1. Mn2AgAl3 in P4/mmm: SCAN+rVV10 theoretical E<sub>gap</sub> 0.00 eV
2. InGaMgO<sub>4</sub> in R3m: DFT-PBEsol theoretical E<sub>gap</sub> 2.09 eV
3. LiLa2RuO6 in P21/c, -2% uniaxial strain along [100]: DFT (r2SCAN) theoretical E<sub>gap</sub> 0.97 eV
4. Cs3RbK2BiAs in P3m1: sX-LDA (remark: doubtful: the gap is so narrow that the bands may be crossed or inverted) theoretical E<sub>gap</sub> 0.11 eV
5. Ca<sub>8</sub>Pd<sub>5</sub>AuZn<sub>2</sub> in Fmm2, Fmm2-ordered, unlike-pair fraction 33%: hybrid DFT (HSE06) theoretical E<sub>gap</sub> 0.00 eV
6. Rb2SiSb2 in Ibam, -0.5% biaxial strain in the (010) plane: DD-r2SCANH theoretical E<sub>gap</sub> 1.54 eV
7. TaPd<sub>2</sub>Ni in I4/mmm: WC theoretical E<sub>gap</sub> 0.00 eV
8. TaNb2Co2Al7 in Cm, +0.75% uniaxial strain along [010]: DFT (LDA) theoretical E<sub>gap</sub> 0.00 eV
9. Mg<sub>2</sub>HgZn<sub>2</sub>Te<sub>5</sub> in I-4m2: hybrid DFT (HSE06) theoretical E<sub>gap</sub> 1.78 eV
10. monoclinic Cu<sub>2</sub>SiS<sub>3</sub>, under biaxial strain of +3% in the (001) plane, other dimensions fixed: HSE12 theoretical E<sub>gap</sub> 2.77 eV; vs experiment: unstrained Cu2SiS3 (Cc): band gap = 2.56 eV (powder)
11. C<sub>5</sub>H<sub>9</sub>NO<sub>3</sub>S in P1, at 1.5 GPa: HSE06+D3(BJ) theoretical E<sub>gap</sub> 5.53 eV
12. Pb<sub>3</sub>ZnSe<sub>3</sub>Te in Pmm2: MN12-SX theoretical E<sub>gap</sub> 0.62 eV
13. Sc<sub>2</sub>CF<sub>2</sub> in R-3m: evGW0@r2SCAN theoretical E<sub>gap</sub> 2.37 eV
14. Na<sub>3</sub>CrF<sub>6</sub> (trisodium hexafluorochromate) in P-31c: PBE0 theoretical E<sub>gap</sub> 6.86 eV
15. LaZrPd6 in P4/mmm: HSE12s theoretical E<sub>gap</sub> 0.00 eV
16. ordered BeAl0.5Ga0.5SiN3 in P1: M05 theoretical E<sub>gap</sub> 7.32 eV